Computed values

Within LC-ωPBE, galena (PbS) (Fm-3m) (on the r2SCAN+rVV10 structure) is found to have a theoretical direct band gap of 4.66 eV. In the lab, it shows a smallest direct gap of 0.41 eV (rocksalt, 300 K).

Within r2SCAN+D3, BrIn (Cmcm) is found to have a theoretical direct band gap of 1.50 eV. Experiment gives it a smallest direct gap of 2.33 eV (2 K, polarised reflection).

O4TbV (I41/amd) was studied in r2SCAN0 (remark: 4f levels left out), where its theoretical direct band gap equals 5.69 eV.

Within r2SCAN0, K3GdF6 (P21/c) is found to have a theoretical direct band gap of 9.54 eV.

Within HSE06+D3, Mg3Sb2 (P-3m1) is found to have a theoretical direct band gap of 1.84 eV.

Within HSEsol, Li2In2GeS6 (Cc) is found to have a theoretical direct band gap of 3.04 eV. In experiments on it, the band gap is 3.45 eV.

Within G0W0 from r2SCAN, plus r2SCAN's shift by spin-orbit coupling, PtS (P42/mmc) (geometry: r2SCAN) is found to have a theoretical direct band gap of 1.37 eV. Experiment gives it an optical gap of 0.8 eV (298 K).

B2Ni3O6 kotoite was studied in HSE06+D3 (remark: D3 may have made this false), where its theoretical direct band gap equals 5.03 eV.

Within an optimally tuned hybrid with spin-orbit coupling, Sb5O7I (P21/c) (on the r2SCAN+rVV10 structure) is found to have a theoretical direct band gap of 4.25 eV. Experimentally, Sb5O7I (P21/c) has an optical gap of 3.3 eV (2MC, single crystal, 298 K, optical absorption edge).

Within evGW0, HT-CoLiO2 (geometry optimized at the r²SCAN+U level) is found to have a theoretical direct band gap of 3.44 eV.

CsCl-type TlBr (Pm-3m) (on the r2SCAN+rVV10 structure) was studied in r2SCANh, where its theoretical direct band gap equals 2.69 eV. In the lab, it shows a smallest direct gap of 3.05 eV (optical).

half-Heusler CoHfSb (F-43m) was studied in r2SCAN+D3, where its theoretical direct band gap equals 2.08 eV.

langasite-type Ca3Ga3O14Si2Ta was studied in r2SCANh, where its theoretical direct band gap equals 5.81 eV.

Within QSGW with the vertex, BiClTe (P63mc) (geometry from r2SCAN plus rVV10 nonlocal correlation) is found to have a theoretical direct band gap of 2.15 eV. When it is measured, the band gap is 0.7 eV (polar hexagonal layered, optical spectroscopy).

Within HSE06 with spin-orbit coupling, ClInS4Sb2 (C2/m) (geometry from r2SCAN plus rVV10 nonlocal correlation) is found to have a theoretical direct band gap of 2.19 eV. Measurements on it find a band gap of 1.8 eV (UV-vis diffuse reflectance).

Within PBE0, elpasolite BiCl6Cs2Na is found to have a theoretical direct band gap of 5.55 eV.